First-principles data

PBEsol ΔSCF, scaled to measurement gives BCaClN2Sr (Pnma) a predicted lowest Ce³⁺ 4f → 5d excitation energy of 2.88 eV. DFT (PBEsol) gives Sn2Ta (Fddd) an atomic volume of 22 Å³/atom. Experiment gives Sn2Ta (Fddd) a volume of 22.04 Å³/atom (diffraction). r²SCAN+rVV10 predicts that AuPdSe4 (P2/m) has a magnetic moment per atom of 0.0 μB/atom. r2SCAN meta-GGA predicts that AlTcTi2(010) surface (Cmcm) has a work function of 4.8 eV.